MgB₂O(OH)₆ (P4₂/n)
functional: r²SCAN+rVV10
average volume per atom: 7.2 Å3/atom
experiment: MgB2O(OH)6 (P42): volume = 7.42 Å³/atom (diffraction)

PbAu2O4 (I41/a)
functional: r²SCAN+rVV10
average volume per atom: 14.1 Å3/atom

BaNiSn₃ (I4mm)
functional: DFT (PBE)
average volume per atom: 26.2 Å3/atom

WCl₃ (tungsten(III) chloride) (R3̄)
functional: r²SCAN+rVV10
average volume per atom: 21.7 Å3/atom

M2-phase vanadium dioxide
functional: r²SCAN+U
average volume per atom: 9.9 Å3/atom
experiment: volume = 11.42 Å³/atom (diffraction)

Hg3TaF6 (P-31m)
functional: r²SCAN+rVV10
average volume per atom: 16.4 Å3/atom

LiNb3O6 (C2/m)
functional: r2SCAN meta-GGA
average volume per atom: 11.7 Å3/atom

PtIn6Ge2O9 (Fm-3m)
functional: DFT (PBE)
average volume per atom: 14.9 Å3/atom
experiment: volume = 14.14 Å³/atom (293 K, diffraction)

Ba2SbCl (R-3m)
functional: HSEsol
average volume per atom: 38.8 Å3/atom

half-Heusler TaRhSn
functional: r2SCAN meta-GGA
average volume per atom: 19.4 Å3/atom

AuO(OH) (Pmn21)
functional: HSE06 hybrid DFT
average volume per atom: 12.9 Å3/atom

K₂NaBi (Fm3̄m)
functional: r²SCAN+rVV10
average volume per atom: 37.0 Å3/atom

YBC (Cmcm)
functional: DFT (PBE)
average volume per atom: 12.9 Å3/atom

TlTaN₂Br₆ (I4̄m2)
functional: r²SCAN+rVV10
average volume per atom: 28.2 Å3/atom

Li₂Hf₃O₇ (P6₃)
functional: HSE06 hybrid DFT
average volume per atom: 11.1 Å3/atom

Be₂InF₇ (C2/m)
functional: r2SCAN meta-GGA
average volume per atom: 16.3 Å3/atom

Li2YScO4 (I-4m2)
functional: r2SCAN meta-GGA
average volume per atom: 11.4 Å3/atom

Mn₂RhGe₂ (Pmma)
functional: r2SCAN meta-GGA
average volume per atom: 15.5 Å3/atom

NaMnTe₂ (Pc)
functional: r²SCAN+rVV10
average volume per atom: 30.1 Å3/atom

La₄Pb₃ (I4̄3d)
functional: r²SCAN+rVV10
average volume per atom: 34.3 Å3/atom
experiment: volume = 33.81 Å³/atom (diffraction)

Li₂La₃O(BO₃)₃ (Cm)
functional: r2SCAN meta-GGA
average volume per atom: 13.0 Å3/atom

LiAlSi₂N₄ (P1)
functional: DFT (PBE)
average volume per atom: 9.9 Å3/atom

ScFe2Co3 (P4/mmm)
functional: r2SCAN meta-GGA
average volume per atom: 12.7 Å3/atom

FeF₂ (ferrous fluoride) (P31m)
functional: DFT (PBE)
average volume per atom: 14.7 Å3/atom
experiment: FeF2 (P42/mnm): volume = 12.16 Å³/atom (diffraction)